First-principles data

[HSE12s] YTiRu2 (space group P4/mmm, tetragonal): theoretical band gap Eg = 0.00 eV
[HISS+SOC] Pt3B2 (space group R-3c, rhombohedral): theoretical band gap Eg = 0.00 eV
[M11-L] BiCuO2 (space group P63/mmc, hexagonal): theoretical band gap Eg = 1.29 eV
[TM] Ta5Cr (space group C2/m), +2% uniaxial strain along [001]: theoretical band gap Eg = 0.00 eV
[LDA (VWN)] Mg4AuTl (space group I422, tetragonal): theoretical band gap Eg = 0.00 eV
[LDA] monoclinic calcium acetylide-II: theoretical band gap Eg = 1.62 eV
[HSE06] CoSiP2 (space group C2, monoclinic): theoretical band gap Eg = 0.00 eV
[mBJ] wurtzite ZnTe (space group P63mc), -1.2% biaxial strain in the (10-10) plane: theoretical band gap Eg = 2.39 eV [experiment: ZnTe (P63mc): band gap 2.3 eV (nanostructure, micro-photoluminescence of single nanowires at room temperature)]
[HSEsol] Cu2AlBSe4 (space group I-4), +3% uniaxial strain along [001]: theoretical band gap Eg = 2.67 eV
[r2SCAN] ordered In0.25Ga0.75Sb0.5As0.5 (space group P3m1, trigonal): theoretical band gap Eg = 0.00 eV
[HSE06] Eu4Pt (space group P2/m): theoretical band gap Eg = 0.00 eV
[HISS] La2AgIn3 (space group P3m1), at 3 GPa: theoretical band gap Eg = 0.00 eV
[PBEsol+SOC] YFe2Ga2C (space group P4/mmm, tetragonal): theoretical band gap Eg = 0.00 eV
[PBEsol] Fe4Pd6ZnAg (space group I4/mmm, tetragonal): theoretical band gap Eg = 0.00 eV
[M05] ordered CdS0.2Se0.4Te0.4 (space group R3m, rhombohedral): theoretical band gap Eg = 2.03 eV
[RS-DDH] KTaO3 (KTO) (space group R-3, rhombohedral): theoretical band gap Eg = 7.30 eV [experiment: KTaO3 (cubic perovskite, Pm-3m): band gap 3.62 eV (286 K, second of two analyses of same data, Faraday effect)]